r2SCAN+rVV10 predicts that (C6H8N2)(C6I2F4) (P-1, No. 2) has a bulk modulus of 14 GPa.

r2SCAN+U gives Mn2In2O7 (Fd-3m, No. 227) a bulk modulus of 219 GPa. In experiments on it, the bulk modulus is 240 GPa (powder, high-pressure X-ray diffraction).